DFT results

At the DFT (r2SCAN) level, Ca2V2Ni11Pd in I4/mmm (at 2 GPa) shows an a-axis lattice constant of 5.227 Å, a c-axis lattice parameter of 14.55 Å, a density of 7.800 g/cm³, a mean nearest-neighbor separation of 2.490 Å, a distance from vanadium to the closest atom in its first coordination shell of 2.474 Å and a first-shell V bond distance (max.) of 2.614 Å.

At the DFT (r2SCAN) level, Al4Co2Ni3Pt3 in #6 (10 GPa) shows an a-axis lattice constant of 5.314 Å, a lattice constant b of 2.748 Å, a c-axis lattice parameter of 10.33 Å, a density of 11.15 g/cm³, a mean nearest-neighbor separation of 2.450 Å and a distance from platinum to the closest atom in its first coordination shell of 2.502 Å.

At the DFT (PBEsol) level, KOTl in #12 (-3.6% axial strain in the [010] direction) shows an a-axis lattice constant of 13.00 Å, a lattice constant b of 3.475 Å, a c-axis lattice parameter of 6.298 Å, a density of 6.371 g/cm³, a mean nearest-neighbor separation of 2.449 Å and a distance from thallium to the closest atom in its first coordination shell of 2.362 Å. In the lab, KOTl (C2/m) shows a = 12.87, b = 3.621, c = 6.286 Å (structure determination, on the paper's own axes).

At the DFT (r2SCAN) level, AlFe3Ti2 in #123 shows an a-axis lattice constant of 2.914 Å, a c-axis lattice parameter of 8.673 Å, a density of 6.543 g/cm³, a mean nearest-neighbor separation of 2.506 Å, a distance from aluminum to the closest atom in its first coordination shell of 2.512 Å and a first-shell Al bond distance (max.) of 2.914 Å.

At the DFT (r2SCAN) level, NiAs-type IrSn shows an a-axis lattice constant of 3.994 Å, a c-axis lattice parameter of 5.642 Å, a density of 13.25 g/cm³, a mean nearest-neighbor separation of 2.703 Å and a min. NN distance for Ir of 2.703 Å. As measured, it has a = 3.988, c = 5.567 Å (NiAs type).

According to DFT (r2SCAN), Nb6MnMg in Pm-3 (-0.8% uniaxial strain along [111]) has an a-axis lattice constant of 5.156 Å, a density of 7.713 g/cm³, a mean nearest-neighbor separation of 2.575 Å, a distance from manganese to the closest atom in its first coordination shell of 2.844 Å, a first-shell Mn bond distance (max.) of 2.876 Å and a mean transverse strain ε_trans of 0.347 %.

According to DFT (PBEsol), Hg3SeTe2 in #119 (6 GPa) has an a-axis lattice constant of 4.410 Å, a c-axis lattice parameter of 18.24 Å, a density of 8.760 g/cm³, a mean nearest-neighbor separation of 2.659 Å, a distance from tellurium to the closest atom in its first coordination shell of 2.722 Å and a first-shell Te bond distance (max.) of 2.722 Å.

At the rev-vdW-DF2 level, S2Se2Sn2Te2Ti in #12 shows an a-axis lattice constant of 14.15 Å, a lattice constant b of 3.706 Å, a c-axis lattice parameter of 9.157 Å, a density of 5.402 g/cm³, a mean nearest-neighbor separation of 2.627 Å and an interaxial angle β in the conventional cell of 102.6 °.

At the DFT (r2SCAN) level, Hf2InV in #123 ((001) in-plane biaxial strain of +0.5%) shows an a-axis lattice constant of 3.405 Å, a c-axis lattice parameter of 6.793 Å, a density of 11.02 g/cm³, a mean nearest-neighbor separation of 2.896 Å, a distance from hafnium to the closest atom in its first coordination shell of 2.841 Å and a first-shell Hf bond distance (max.) of 3.405 Å.

At the DFT (PBEsol) level, Al5Fe6Ga in #65 (spin polarisation off) shows an a-axis lattice constant of 4.019 Å, a lattice constant b of 12.05 Å, a c-axis lattice parameter of 5.682 Å, a density of 6.510 g/cm³ and a mean nearest-neighbor separation of 2.452 Å.

At the DFT (r2SCAN) level, Y2Sc2O in P4/mmm (at 8 GPa) shows an a-axis lattice constant of 4.864 Å, a c-axis lattice parameter of 4.199 Å, a density of 4.742 g/cm³, a mean nearest-neighbor separation of 2.455 Å, a distance from oxygen to the closest atom in its first coordination shell of 2.100 Å and a first-shell O bond distance (max.) of 2.100 Å.

At the DFT (PBEsol) level, AuNi2Zn in #123 (5 GPa) shows an a-axis lattice constant of 3.726 Å, a c-axis lattice parameter of 3.554 Å, a density of 12.78 g/cm³, a mean nearest-neighbor separation of 2.575 Å, a distance from nickel to the closest atom in its first coordination shell of 2.575 Å and a first-shell Ni bond distance (max.) of 2.635 Å.

At the DFT (r2SCAN) level, PdIn2Br4Cl2 in I4/mmm shows an a-axis lattice constant of 7.208 Å, a c-axis lattice parameter of 9.918 Å, a density of 4.684 g/cm³, a mean nearest-neighbor separation of 2.669 Å, a distance from chlorine to the closest atom in its first coordination shell of 2.327 Å and a first-shell Cl bond distance (max.) of 2.327 Å.

According to DFT (r2SCAN), kyanite (Al2O5Si) has an a-axis lattice constant of 5.568 Å, a lattice constant b of 7.123 Å, a c-axis lattice parameter of 7.851 Å, a density of 3.671 g/cm³, a mean nearest-neighbor separation of 1.717 Å and a distance from oxygen to the closest atom in its first coordination shell of 1.623 Å. Measurements on it find a = 7.12, b = 7.848, c = 5.574 Å (single crystal, single-crystal X-ray diffraction, on the paper's own axes) and a density of 3.6 g/cm³ (kyanite, from specific gravity).

According to DFT (r2SCAN), IrPt5 in #12 (4 GPa) has an a-axis lattice constant of 9.146 Å, a lattice constant b of 2.765 Å, a c-axis lattice parameter of 7.814 Å, a density of 21.68 g/cm³, a mean nearest-neighbor separation of 2.730 Å and a distance from platinum to the closest atom in its first coordination shell of 2.716 Å.

According to DFT (r2SCAN), Ir7Zr in #225 has an a-axis lattice constant of 7.807 Å, a density of 20.05 g/cm³ and a mean nearest-neighbor separation of 2.760 Å.

According to PBE+U, Ca2Ge2MnO7 in #113 has an a-axis lattice constant of 8.180 Å and a c-axis lattice parameter of 5.265 Å.

At the r2SCAN+D3(BJ) level, alpha-OSn (+1.2% axial strain in the [110] direction) shows an a-axis lattice constant of 3.818 Å, a c-axis lattice parameter of 4.766 Å, a density of 6.440 g/cm³, a mean nearest-neighbor separation of 2.222 Å, a distance from oxygen to the closest atom in its first coordination shell of 2.222 Å and a first-shell O bond distance (max.) of 2.222 Å. Experimentally, unstrained OSn (tetragonal PbO (B10) type, P4/nmm) has a = 3.804, c = 4.826 Å. Experimentally, unstrained OSn (tetragonal, P4/nmm) has a density of 6.446 g/cm³ (273 K).

According to DFT (r2SCAN), IrO12Y6 in #148 (+3% axial strain in the [0001] direction) has an a-axis lattice constant of 9.686 Å, a c-axis lattice parameter of 9.611 Å, a density of 5.854 g/cm³, a mean nearest-neighbor separation of 2.103 Å, a distance from oxygen to the closest atom in its first coordination shell of 1.961 Å and a first-shell O bond distance (max.) of 2.316 Å.

At the DFT (r2SCAN) level, CoPtNi3Al5 in I4mm (-3% biaxial strain in the (001) plane) shows an a-axis lattice constant of 3.907 Å, a c-axis lattice parameter of 31.52 Å, a density of 7.799 g/cm³, a mean nearest-neighbor separation of 2.459 Å, a distance from aluminum to the closest atom in its first coordination shell of 2.438 Å and a first-shell Al bond distance (max.) of 3.043 Å.

According to DFT (r2SCAN), Ag4Ca3In2 in #12 (-1.2% axial strain in the [100] direction) has an a-axis lattice constant of 11.16 Å, a lattice constant b of 4.796 Å, a c-axis lattice parameter of 9.090 Å, a density of 5.878 g/cm³, a mean nearest-neighbor separation of 2.917 Å and a distance from calcium to the closest atom in its first coordination shell of 3.132 Å.

According to DFT (r2SCAN), Pt3V2Zn in #123 ((110) in-plane biaxial strain of +0.8%) has an a-axis lattice constant of 2.730 Å, a c-axis lattice parameter of 11.45 Å, a density of 14.65 g/cm³, a mean nearest-neighbor separation of 2.682 Å, a distance from zinc to the closest atom in its first coordination shell of 2.724 Å and a first-shell Zn bond distance (max.) of 2.746 Å.

At the DFT (r2SCAN) level, Au2Ca5 in #15 (-3.6% axial strain in the [010] direction) shows an a-axis lattice constant of 16.97 Å, a lattice constant b of 6.665 Å, a c-axis lattice parameter of 7.854 Å, a density of 4.485 g/cm³, a mean nearest-neighbor separation of 3.019 Å and a distance from gold to the closest atom in its first coordination shell of 2.994 Å. As measured, Au2Ca5 (C2/c) has a = 16.857, b = 6.809, c = 7.746 Å (diffraction, on the paper's own axes).

According to DFT (r2SCAN), Al2LaO6Y in #44 (6 GPa) has an a-axis lattice constant of 5.248 Å, a lattice constant b of 7.404 Å, a c-axis lattice parameter of 5.276 Å, a density of 6.120 g/cm³, a mean nearest-neighbor separation of 1.965 Å and a distance from lanthanum to the closest atom in its first coordination shell of 2.354 Å.

At the DFT (r2SCAN) level, kesterite Cu2GeTe4Zn (4.5 GPa) shows an a-axis lattice constant of 5.884 Å, a c-axis lattice parameter of 11.71 Å, a density of 6.352 g/cm³, a mean nearest-neighbor separation of 2.519 Å, a distance from copper to the closest atom in its first coordination shell of 2.494 Å and a first-shell Cu bond distance (max.) of 2.516 Å. Experimentally, Cu2GeTe4Zn (stannite, I-42m) at ambient pressure has a density of 6.067 g/cm³ (300 K, X-ray).

At the DFT (r2SCAN) level, NbV5 in #65 ((001) in-plane biaxial strain of -1.5%) shows an a-axis lattice constant of 4.230 Å, a lattice constant b of 12.79 Å, a c-axis lattice parameter of 3.084 Å, a density of 6.918 g/cm³, a mean nearest-neighbor separation of 2.545 Å and a distance from niobium to the closest atom in its first coordination shell of 2.617 Å.

According to DFT (r2SCAN), MoO5P in #15 (4 GPa) has an a-axis lattice constant of 7.416 Å, a lattice constant b of 6.952 Å, a c-axis lattice parameter of 7.268 Å, a density of 4.249 g/cm³, a mean nearest-neighbor separation of 1.623 Å and a distance from phosphorus to the closest atom in its first coordination shell of 1.518 Å. Measurements on MoO5P (P4/n) at ambient pressure find a density of 4.19 g/cm³ (single crystal, X-ray density, X-ray diffraction).

At the DFT (r2SCAN) level, Al6Ba5 in #187 shows an a-axis lattice constant of 6.052 Å, a c-axis lattice parameter of 11.32 Å, a density of 3.923 g/cm³ and a mean nearest-neighbor separation of 3.183 Å.

At the DFT (r2SCAN) level, BaYPdNiO5 in P4mm (at 2.5 GPa) shows an a-axis lattice constant of 3.894 Å, a c-axis lattice parameter of 7.500 Å, a density of 6.883 g/cm³, a mean nearest-neighbor separation of 2.087 Å, a distance from barium to the closest atom in its first coordination shell of 2.755 Å and a first-shell Ba bond distance (max.) of 2.969 Å.

At the DFT (r2SCAN) level, ZrTi2GeO8 in Cm shows an a-axis lattice constant of 10.64 Å, a lattice constant b of 3.808 Å, a c-axis lattice parameter of 7.576 Å, a density of 4.488 g/cm³, a mean nearest-neighbor separation of 1.916 Å and an interaxial angle β in the conventional cell of 110.9 °.

According to rVV10, CrRuTe in #63 (4 GPa) has an a-axis lattice constant of 3.619 Å, a lattice constant b of 16.23 Å, a c-axis lattice parameter of 3.929 Å, a density of 8.076 g/cm³, a mean nearest-neighbor separation of 2.508 Å and a mean bond length between the Ru site and its 10 nearest neighbours of 2.650 Å.

According to DFT (r2SCAN), Al2CoIr in #123 has an a-axis lattice constant of 2.930 Å, a c-axis lattice parameter of 5.791 Å, a density of 10.19 g/cm³, a mean nearest-neighbor separation of 2.503 Å, a distance from cobalt to the closest atom in its first coordination shell of 2.476 Å and a first-shell Co bond distance (max.) of 2.476 Å.